Calculated properties

Calculations on a two-dimensional structure of Ge2Sc2Se5 [P-3m1, no. 164] (2L) with HSE yield a computed VBM–CBM gap of 1.25 eV. With HSE06@PBE, we obtain for the (10-10) surface of wurtzite ZnS [P63mc] (13.3 Å film) a computed VBM–CBM gap of 3.31 eV. Experimentally, bulk ZnS (2H, P63mc) has a band gap of 3.91 eV (2 K, gap at Gamma). Calculations on MnCoPd2 [Pmmm] with r²SCAN yield a computed VBM–CBM gap of 0.00 eV. Calculations on the (100) surface of RuRh [C2] (5.7 Å film) with GGA-PBEsol yield a computed VBM–CBM gap of 0.00 eV. With HSE06@PBE, we obtain for MgZnO2 [P4/mmm, no. 123] a computed VBM–CBM gap of 3.50 eV. Measurements on Mg0.5Zn0.5O (alloy) find a band gap of 4.5 eV (film, metastable solid solution). Calculations on a two-dimensional structure of InGaSSe with HSE yield a computed VBM–CBM gap of 2.93 eV. With DFT-LDA, we obtain for TiO2-II a computed VBM–CBM gap of 2.64 eV. Experiment gives TiO2 (Pbcn) a band gap of 3.18 eV (powder, nanostructure, valence-loss EELS and UV-VIS diffuse reflectance). Calculations on LiCuTi4S8 [F-43m, no. 216] with HSEsol yield a computed VBM–CBM gap of 0.00 eV. With HSE06@PBE, we obtain for a (100)-oriented surface of LiBeAs [P4/nmm, no. 129] (11.3 Å thick film) a computed VBM–CBM gap of 1.84 eV. With PW91, we obtain for a (010)-oriented surface of InGa2P2As [Imm2, no. 44] (4.0 Å thick film) a computed VBM–CBM gap of 1.21 eV. Calculations on BaSr3In4O10 [P1, no. 1] with HSE06@PBE yield a computed VBM–CBM gap of 2.19 eV. With DFT-LDA, we obtain for a (100)-oriented surface of RbGaF4 [I-4m2, no. 119] (14.8 Å thick film) a computed VBM–CBM gap of 4.63 eV. With GGA-PBEsol, we obtain for PbTiO3 [Amm2, no. 38] a computed VBM–CBM gap of 1.81 eV. With GGA-PBE, we obtain for a two-dimensional structure of SiS2 a computed VBM–CBM gap of 3.44 eV. With PBEsol+D3, we obtain for the (100) surface of InGaAlAs3 [Imm2] (6.2 Å film) (remark: doubtful: the gap is so narrow that the bands may be crossed or inverted) a computed VBM–CBM gap of 0.12 eV. With PBE0@PBE, we obtain for a (010)-oriented surface of Al4PAs3 [Cm, no. 8] (4.0 Å thick film) a computed VBM–CBM gap of 3.52 eV. With HSE06@PBE, we obtain for a (110)-oriented surface of LaSO [Cmce, no. 64] (10.7 Å thick film) a computed VBM–CBM gap of 2.82 eV. As measured, bulk LaSO (Cmce) has a band gap of 2.56 eV (powder, diffuse reflectance). Calculations on α-quartz GeO2 [P3221, no. 154] with HSE yield a computed VBM–CBM gap of 5.35 eV. Experiment gives it a band gap of 6.6 eV (hexagonal, quartz type). With RPBE, we obtain for a (11-20)-oriented surface of MgCd2Te3 [P3m1, no. 156] (4.7 Å thick film) a computed VBM–CBM gap of 2.46 eV. Calculations on D03-ordered CrFe3 with GGA-PBE (remark: doubtful) yield a computed VBM–CBM gap of 0.00 eV. Calculations on the (11-20) surface of MgScGaO4 [R3m] (6.6 Å film) with GGA-PBEsol yield a computed VBM–CBM gap of 3.24 eV. With HSE06@PBE, we obtain for Hf2ZrSnO8 [P1] a computed VBM–CBM gap of 5.25 eV. With PBE+D3, we obtain for a thin film exposing the (110) face of MgAu (roughly 9 angstroms thick) a computed VBM–CBM gap of 0.00 eV. Calculations on a (010)-oriented surface of AlTaO4 [Pbcn, no. 60] (5.6 Å thick film) with HSE06@PBE yield a computed VBM–CBM gap of 6.32 eV. With GGA-PBEsol, we obtain for a (10-10)-oriented surface of wurtzite BeO (7.0 Å thick film) a computed VBM–CBM gap of 5.67 eV. Experiment gives bulk BeO (P63mc) a band gap of 10.6 eV. With HSEsol, we obtain for a (101)-oriented surface of InTe [I4/mcm, no. 140] (5.4 Å thick film) a computed VBM–CBM gap of 1.01 eV. In the lab, bulk InTe (I4/mcm) shows a band gap of 0.22 eV (polycrystal, optical absorption). Calculations on a (11-20)-oriented surface of hexagonal La2O2S [P-3m1, no. 164] (8.1 Å thick film) with optB86b-vdW yield a computed VBM–CBM gap of 2.37 eV. With DFT-LDA, we obtain for NaLi5CdCl8 [Immm, no. 71] a computed VBM–CBM gap of 3.85 eV. With GGA-PBE, we obtain for a (11-20)-oriented surface of wurtzite SiGe [P63mc, no. 186] (H-terminated 9.9 Å slab) a computed VBM–CBM gap of 1.37 eV. Experimentally, Si0.5Ge0.5 (alloy, amorphous) has an optical gap of 1.45 eV (film, hydrogenated a-Si,Ge:H, about 50 at.% Ge, glow discharge, Tauc plot). Calculations on monoclinic CuF2 [P21/c, no. 14] with GGA-PBEsol yield a computed VBM–CBM gap of 0.00 eV. Calculations on Ga2Sc3N5 [C2/m, no. 12] with HSEsol yield a computed VBM–CBM gap of 2.17 eV. Calculations on Ga4P2AsSb [Cm] with HSE06@PBE yield a computed VBM–CBM gap of 0.97 eV.